compound	space group	system	method	static k value	lab value
Al2 N3 Sc1	P6₃mc	-	DFT-PBEsol	11	-
copper aluminium disulphide (CuAlS₂)	R3̄m	-	DFT-PBEsol	10	CuAlS2 (I-42d): static permittivity 7.78 (average over crystal directions)
calcium dichloride (CaCl₂)	Fm3̄m	(001) plane strained biaxially by +1%	DFT-PBEsol	10	unstrained CaCl2 (deformed rutile, Pnnm): static permittivity 10.5
Zn2SSe	P-4m2	at 3 GPa	DFT-PBE	10	-